We ran PBE+D3(BJ) on trigonal HfSnSe$_4$ [#164] and found that its average volume per atom is 25 A^3/atom.
When monoclinic InSc$_3$O$_6$ [#6] is calculated with GGA-PBE (remark: doubtful), the hole effective mass (harmonic mean over directions) is 1.271 mₑ.
We ran GGA-PBE on a sheet of SnPtSe$_4$ (+3% biaxial strain in its plane) and found that its ⟨d$_{NN}$⟩ is 2.593 angstrom, its thickness between the outermost atoms is 2.921 angstrom, its shortest Se–X distance (X in the first shell) is 2.551 angstrom and its largest Se–ligand distance in the first coordination shell is 2.773 angstrom.
We ran GGA-PBE on TiNbGe2Si2 [C2] (+1.5% shear strain between [100] and [010]) and found that its ⟨d$_{NN}$⟩ is 2.597 angstrom, its shortest Nb–X distance (X in the first shell) is 2.623 angstrom and its largest Nb–ligand distance in the first coordination shell is 2.886 angstrom.
We ran GGA-PBEsol on rhombohedral Hf$_3$Si$_3$N$_8$ [#166] and found that its theoretical density is 8.093 g/cm³, its ⟨d$_{NN}$⟩ is 1.889 angstrom, its unit-cell parameter a is 5.975 angstrom, its lattice parameter c is 14.57 angstrom and its avg. 1NN shell distance (Si site) is 1.911 angstrom.
We ran GGA-PBEsol on orthorhombic BaSrHfTiO$_6$ [#47] (-3% uniaxial strain along [001]) and found that its largest O–ligand distance in the first coordination shell is 2.049 angstrom and its average transverse strain is 0.800 %.
We ran PET-OMAD-S (machine-learned potential) on orthorhombic Cd$_4$ZnSe$_2$Te$_3$ [#44] and found that its average volume per atom is 30 A^3/atom.
We ran GGA-PBE on TaP [I41md] and found that its elastic tensor component C$_{44}$ is 115.4 GPa, its Poisson's ratio (Voigt–Reuss–Hill average) is 0.257, its longitudinal wave velocity of the polycrystalline aggregate is 5.734 km s⁻¹, its transverse elastic wave velocity in the polycrystal is 3.278 km s⁻¹ and its θ$_D$ from the mean sound velocity is 431.4 K.
When orthorhombic GeSiCSn [#25] (at 20 GPa) is calculated with RPBE, the theoretical bandgap energy is 0.0 eV.
When In4GaP4As [Cm] (+2% biaxial strain in the (001) plane) is calculated with GGA-PBE, the theoretical bandgap energy is 0.4 eV.
When orthorhombic TiO$_2$ [#62] is calculated with PET-OMat-S (machine-learned potential), the average volume per atom is 17 A^3/atom. Experimentally, TiO2 (P42/mnm) has a volume of 10.41 Å³/atom (diffraction).
When tetragonal Ba$_2$PbSn$_3$O$_9$ [#123] is calculated with GGA-PBEsol, the conduction-band effective mass is 0.19 mₑ.
We ran r2SCAN meta-GGA on CrNiAs [P-62m] (+2.25% shear strain between [11-20] and [1-100]) and found that its net magnetization is 1.0 μ_B/atom. In the lab, CrNiAs (P-62m) shows a net moment of 0.37 μB/atom (at 4.2 K, from magnetisation, by an Arrott plot, on a polycrystal).
When In3BAl2N6 [Cm] is calculated with PET-OMAD-S (machine-learned potential), the average volume per atom is 12 A^3/atom.
We ran MACE-MPA-0 (machine-learned potential) on rhombohedral Mg$_2$GeSiO$_6$ [#146] (R3 order with 75% unlike pairs) and found that its average volume per atom is 9 A^3/atom.
When rhombohedral SnCSi$_6$ [#160] (+1% biaxial strain in the (0001) plane) is calculated with GGA-PBE, the theoretical bandgap energy is 0.0 eV.